DFT results

When a sheet of GeSe is calculated with LDA (remark: doubtful), the average electron effective mass is 0.12 m₀.

We ran AM05 on Ca₂TiSnO₆ [#225] (remark: doubtful) and found that its directional harmonic mean hole mass ⟨1/m_h*⟩⁻¹ is 1.125 m₀.

When alpha-Ta5Si3 [I4/mcm] (started as I4/mcm) is calculated with MACE-MPA-0 (machine-learned potential), the relative energy vs. the Fmmm polymorph is 0.000 meV per atom.

When NaPb [#123] is calculated with SevenNet-l3i5 (machine-learned potential), the volume per atom is 29.4 Å³ per atom. When NaPb (I41/acd) is measured, the volume is 31.04 Å³/atom (diffraction).

We ran rigid-ion Morse (force field) on GeTiO₄ [#113] ((001) in-plane biaxial strain of +0.8%) and found that its elastic strain energy is 1.767 meV per atom and its average in-plane normal stress (+ tensile, − compressive) is 3.491 GPa.

We ran GGA-PBEsol on La₃Y₃TaNbO₁₄ [#1] ((001) in-plane biaxial strain of -0.8%) (remark: doubtful) and found that its average electron effective mass is 1.72 m₀.

When Pb2ZrTiO6 [Pmm2] is calculated with MACE-MPA-0 (machine-learned potential) (remark: doubtful: it relaxed to a cell whose proportions differ from the given one's by over 8%), the modulus of rigidity (Hill average) is 24.02 GPa, the Young's modulus (Voigt–Reuss–Hill average) is 64.02 GPa, the ν (Hill average) is 0.333, the polycrystalline longitudinal sound velocity is 3.615 km s⁻¹, the transverse wave speed c_T in a polycrystalline solid is 1.811 km s⁻¹ and the Θ_D (elastic) is 246.8 K. In experiments on PbZr0.5Ti0.5O3 (alloy), the shear modulus is 30 GPa (ceramic, sample possibly porous).

We ran SevenNet-0 (machine-learned potential) on ordered Hf₀.₆Zr₀.₄N [#12] (remark: without LO-TO splitting) and found that its highest optical phonon frequency at Γ is 410 cm-1.

We ran GGA-PBEsol on Li₂PdH₄ [#139] and found that its computed bandgap energy is 1.13 eV.

When TlCu2TaS4 [Ama2] (-2.4% biaxial strain in the (001) plane) is calculated with GGA-PBEsol, the average electron effective mass is 1.30 m₀.

When an ultrathin sheet of tin(IV) sulfide is calculated with GGA-PBE, the EA is 5.24 eV.

We ran rSCAN on GdPt₅ [#191] and found that its density of states within about 0.2 eV of the Fermi energy is 0.688 states/eV per atom, its spin polarisation in the vicinity of the Fermi level is 3.14 % and its largest on-site spin moment is 6.782 Bohr magnetons.

When ordered In₀.₅Ga₀.₅P [#156] is calculated with GFN1-xTB (tight binding), the wavenumber of the lowest-lying optical phonon at the Brillouin zone centre (negative if imaginary) is 54.50 cm-1.

We ran MACE-MPA-0 (machine-learned potential) on ordered Zr₀.₅Ti₀.₅Cu [#8] and found that its E_f is -0.08 eV/atom.

When TaNb₅AsP₅ [#8] ((010) in-plane biaxial strain of +2.25%) is calculated with optB88-vdW, the computed bandgap energy is 0.00 eV.

We ran EAM (force field) on 4H hexagonal elemental silver and found that its single-crystal elastic constant C44 is 23.44 GPa.

When strontium aluminum tantalate [#123] (external pressure of 8 GPa) is calculated with MACE-MPA-0 (machine-learned potential), the volume per atom is 11.9 Å³ per atom.

We ran HSEsol on TeSe₅ [#5] (C2 ordered phase, 17% dissimilar pairs) and found that its computed bandgap energy is 0.80 eV.

We ran GGA-PBEsol on MnSeTe [P21/c] (+2.4% uniaxial strain along [001]) and found that its volume per atom is 19.9 Å³ per atom.

When ReMoO₆ [#25] is calculated with MACE-MPA-0 (machine-learned potential), the volume per atom is 14.0 Å³ per atom.

When CuAl₂B₆ [#12] is calculated with PET-OMat-S (machine-learned potential), the volume per atom is 8.5 Å³ per atom.

We ran r²SCAN on ordered InSe₀.₇₅S₀.₂₅ [#187] and found that its directional harmonic mean hole mass ⟨1/m_h*⟩⁻¹ is 0.258 m₀.

We ran LDA on K3NaCrCl6 [R-3m] and found that its magnetization M is 0.36 μB/atom.

We ran SCAN on lanthanum scandate [#167] (external pressure of 6 GPa) and found that its average electron effective mass is 1.10 m₀.

When Sc₂CH₂ [#119] is calculated with HSE06, the computed minimum vertical band gap is 2.385 eV.

We ran GGA-PBE on AgAu₂Sn [#216] (in the unit cell of AgCu₂Sn) and found that its mean distance to the closest neighbouring atom is 2.777 Å and its average Au-site bond length (8 nearest neighbors) is 2.777 Å.

When fluorite-type PtAl2 [Fm-3m] is calculated with EAM (force field), the single-crystal elastic constant C11 is 132.5 GPa, the single-crystal elastic constant C12 is 112.2 GPa and the single-crystal elastic constant C44 is -21.99 GPa.

We ran GGA-PBE on WNbCuAl₅ [#123] and found that its E_f is -0.19 eV/atom.

We ran LDA on HfTiO4 [F-43m] and found that its volume per atom is 26.3 Å³ per atom.

We ran GGA-PBEsol on ordered Na₀.₅Li₀.₅VSe₂ [#10] (ε_[001] = -0.75%, uniaxial) and found that its density of states within about 0.2 eV of the Fermi energy is 0.990 states/eV per atom, its spin polarisation in the vicinity of the Fermi level is 99.70 %, its largest on-site spin moment is 1.861 Bohr magnetons, its elastic strain energy is 0.334 meV per atom and its uniaxial normal stress (compression negative) is -0.495 GPa.

When lanthanum yttrium oxide [#164] ((0001) in-plane biaxial strain of -1.5%) is calculated with GGA-PBEsol, the strain perpendicular to the (0001) plane is 1.796 %.

We ran GGA-PBE on Ta5WC2N4 [Cm] and found that its density of states within about 0.4 eV of the Fermi energy is 0.148 states/eV per atom.